Within HSE06, rhombohedral CdF6Pb (R-3, #148) is found to have a theoretical band-gap energy of 4.30 eV. Within r2SCAN, IrGaAl (F-43m) is found to have a mass per unit volume of 9.52 g/cc, an energy above the convex hull of competing phases of 101 meV per atom, a cohesive energy of 5.12 eV per atom and a DOS at the Fermi level of 0.40 per eV per atom. hexagonal PdSnTm (P-62m, #189) was studied in PBE, where its mass per unit volume equals 10.16 g/cc, its energy above the convex hull of competing phases equals -96 meV per atom and its DOS at the Fermi level equals 0.41 per eV per atom. Within r2SCAN, orthorhombic H4Li3Rh (Cmcm, #63) is found to have a theoretical smallest valence-to-conduction band separation at the same k-point of 0.66 eV. YbOsSi2 (Cmcm) was studied in r2SCAN, where its E_form equals -0.57 eV per atom. monoclinic Fe2Mn2PSi (P2_1/m, #11) was studied in r2SCAN (remark: the magnetic order is undecided), where its net magnetic moment μ equals 1.52 μB/atom. rhombohedral LiNdS2 (R-3m, #166) was studied in r2SCAN, where its mass per unit volume equals 4.03 g/cc and its energy above the convex hull of competing phases equals 17 meV per atom. Within r²SCAN with spin-orbit coupling, tetragonal LiS4TlZn2 (I-4, #82) is found to have a valley splitting Δv of the valence band edge at the r²SCAN level of 0.000 meV. Ni2BeAs (Pmmn) was studied in PBE, where its mass per unit volume equals 7.53 g/cc, its energy above the convex hull of competing phases equals 203 meV per atom, its cohesive energy equals 4.22 eV per atom and its DOS at the Fermi level equals 0.47 per eV per atom. Experiment gives GaF3 (R-3c) a volume of 11.77 Å³/atom (293 K, diffraction). Within r²SCAN+U, tetragonal GaF3 (gallium(III) fluoride) (I4/mcm, #140) is found to have an average volume per atom of 12.7 Å3/atom. inverse Heusler GaMn2Ru was studied in r2SCAN, where its E_form equals -0.29 eV per atom. Within HSE06, orthorhombic CuInMg2Se4 (Pmn2_1, #31) is found to have a theoretical smallest valence-to-conduction band separation at the same k-point of 1.89 eV. Within r2SCAN, Na3ScO2(N3)2 (C2/m) is found to have an average volume per atom of 12.1 Å3/atom. monoclinic Cl2H2O5 (Cm, #8) was studied in r²SCAN+D4, where its theoretical band-gap energy equals 4.00 eV. Within r²SCAN+U, MnOF (P41212) is found to have a current spin polarization along the optimal direction of 0.0 %, a largest altermagnetic band splitting of 0.00 eV, an average altermagnetic spin splitting of 0.000 eV and an altermagnetic (AM) stabilisation energy ΔE = min(E_non-AM) − min(EAM) of -25.2 meV per magnetic atom. Cs2Tl5SbF10 (P1) was studied in r²SCAN+rVV10, where its net magnetic moment μ equals 0.00 μB/atom.